{"compound": "ordered In₀.₅Ga₀.₅Se", "space_group": "R3m, no. 160", "system": "nanosheet, 2L", "method": "DFT-LDA", "calculated smallest direct gap [eV]": 0.949}
{"compound": "ordered Hf₀.₅Zr₀.₅Se₂", "space_group": "P2₁/m, no. 11", "system": "(010) surface plane, 5.9 Å thick film", "method": "HSE06@PBE", "calculated smallest direct gap [eV]": 1.644}
{"compound": "TiSnS4", "space_group": "Imma", "system": "(110) surface, 12.5 Å film", "method": "HSE06 hybrid DFT", "calculated smallest direct gap [eV]": 1.350}
{"compound": "CsO3Cl", "space_group": "Pmn21", "system": "(100) surface, 16.4 Å film", "method": "HSE06@PBE", "calculated smallest direct gap [eV]": 6.761}
{"compound": "GeBi₂Te₄", "space_group": "R3m, no. 160", "system": "nanosheet, number of layers: 1", "expt.": "bulk GeBi2Te4 (R-3m): band gap 0.2 eV", "method": "DFT-LDA", "calculated smallest direct gap [eV]": 0.606}
{"compound": "Al₂O₃", "space_group": "R3̄, no. 148", "expt.": "Al2O3 (α, R-3c): band gap 8.7 eV (single crystal)", "method": "PBE0@PBE", "calculated smallest direct gap [eV]": 8.507}
{"compound": "YAlN₂", "space_group": "R3m, no. 160", "system": "(112̄0) surface plane, 3.4 Å thick film", "method": "DFT (PBEsol)", "calculated smallest direct gap [eV]": 1.532}
{"compound": "MgSnN2", "space_group": "R3m", "system": "(11-20) surface, 6.8 Å film", "expt.": "bulk MgSnN2 (alloy, Fm-3m): band gap 2.3 eV", "method": "HSE06 hybrid DFT", "calculated smallest direct gap [eV]": 1.365}
{"compound": "ordered Sb₂Se₁.₅Te₁.₅", "space_group": "C2/m, no. 12", "system": "(010) surface plane, 6.2 Å thick film", "method": "DFT (PBE)", "remark": "doubtful: the gap is so narrow that the bands may be crossed or inverted", "calculated smallest direct gap [eV]": 0.029}
{"compound": "α-cristobalite SiO2", "space_group": "P43212", "system": "(001) surface, 5.2 Å film", "expt.": "bulk SiO2 (P42/mnm): optical gap 8.75 eV (single crystal, 290 K, optical absorption threshold)", "method": "HSE06@PBE", "calculated smallest direct gap [eV]": 5.364}
{"compound": "Cd₂ZnSTe₂", "space_group": "P3m1, no. 156", "method": "HSE06@PBE", "calculated smallest direct gap [eV]": 1.019}
{"compound": "half-Heusler ScNiSb", "space_group": "F-43m", "system": "(110) surface, 19.2 Å film", "method": "PBE0", "calculated smallest direct gap [eV]": 1.210}
{"compound": "CaCl2-type CaBr₂", "space_group": "Pnnm, no. 58", "method": "PBE+D3(BJ)", "calculated smallest direct gap [eV]": 4.544}
{"compound": "SnSSe", "space_group": "Cm, no. 8", "method": "HSE06@PBE", "calculated smallest direct gap [eV]": 1.537}
{"compound": "tetragonal AgGaS₂", "system": "(110) surface plane, 18.0 Å thick film", "expt.": "bulk AgGaS2 (I-42d): band gap 2.7 eV (77 K, photoluminescence excitation)", "method": "PBE0@PBE", "calculated smallest direct gap [eV]": 3.295}
{"compound": "ScAlO₃", "space_group": "R3c, no. 161", "system": "(112̄0) surface plane, 5.1 Å thick film", "method": "r²SCAN0", "calculated smallest direct gap [eV]": 6.623}
{"compound": "Cd₂SnO₄", "system": "(010)-oriented slab, thickness ~10 Å, Zn replacing the outermost Cd atoms", "method": "HSE06@PBE", "calculated smallest direct gap [eV]": 2.456}
{"compound": "In5GaSe6", "space_group": "Cm", "system": "sheet, 1 layer", "method": "PBE+D3(BJ)", "calculated smallest direct gap [eV]": 1.725}
{"compound": "MgTaNbO₆", "space_group": "P4̄2₁m, no. 113", "method": "HSE06@PBE", "calculated smallest direct gap [eV]": 4.362}
{"compound": "Mo2SSe3", "space_group": "Cm", "system": "sheet, 2 layers", "method": "HSE06@PBE", "calculated smallest direct gap [eV]": 1.650}
{"compound": "CsAlBr₄", "space_group": "Pnma, no. 62", "system": "(001) surface plane, 5.1 Å thick film", "method": "WC", "calculated smallest direct gap [eV]": 4.718}
{"compound": "InGaSSe", "space_group": "R3m, no. 160", "system": "nanosheet, 3L", "method": "HSE06@PBE", "calculated smallest direct gap [eV]": 1.537}
{"compound": "rutile GeO2", "space_group": "P42/mnm", "expt.": "band gap 4.6 eV (rutile)", "method": "HSE06 hybrid DFT", "calculated smallest direct gap [eV]": 3.743}
{"compound": "TiO₂", "space_group": "P6₂22, no. 180", "system": "(112̄0) surface plane, 9.5 Å thick film", "expt.": "bulk TiO2 (anatase, I41/amd): smallest direct gap 3.5 eV", "method": "DFT (PBEsol)", "calculated smallest direct gap [eV]": 3.024}
{"compound": "cubic ZnSe", "system": "(110) surface plane, 9.8 Å thick film", "expt.": "bulk ZnSe (F-43m): band gap 2.6 eV (300 K)", "method": "HSE06 hybrid DFT", "calculated smallest direct gap [eV]": 3.059}
{"compound": "CaCl₂", "system": "(111)-oriented slab, thickness ~8 Å, Br replacing the outermost Cl atoms", "method": "DFT (PBEsol)", "calculated smallest direct gap [eV]": 4.933}
{"compound": "CdHgSSe", "space_group": "P3m1, no. 156", "system": "(112̄0) surface plane, 6.5 Å thick film", "method": "HSEsol", "calculated smallest direct gap [eV]": 2.239}
{"compound": "BaMg₂P₂", "space_group": "P3̄m1, no. 164", "system": "(112̄0) surface plane, 11.0 Å thick film", "method": "PBE0@PBE", "calculated smallest direct gap [eV]": 2.698}
{"compound": "LiAlO₂", "space_group": "P4₁2₁2, no. 92", "system": "(001) surface plane, 6.3 Å thick film", "method": "DFT (PBE)", "calculated smallest direct gap [eV]": 3.890}
{"compound": "KNa₂Cl₃", "space_group": "Immm, no. 71", "system": "(010) surface plane, 11.8 Å thick film", "method": "DFT (PBEsol)", "calculated smallest direct gap [eV]": 4.944}
{"compound": "HfO₂", "space_group": "Pca2₁, no. 29", "system": "(100) surface plane, 5.3 Å thick film", "expt.": "bulk HfO2 (phase not stated): smallest direct gap 5.9 eV", "method": "HSE03", "remark": "doubtful: the cells may differ in a second way, such as a distortion that only some of them made, so their differences needn't come from the stated change", "calculated smallest direct gap [eV]": 5.290}
{"compound": "monoclinic As₂Te₃", "system": "nanosheet, 2L", "expt.": "bulk As2Te3 (C2/m): band gap 1.0 eV (298 K)", "method": "HSE06@PBE", "calculated smallest direct gap [eV]": 0.970}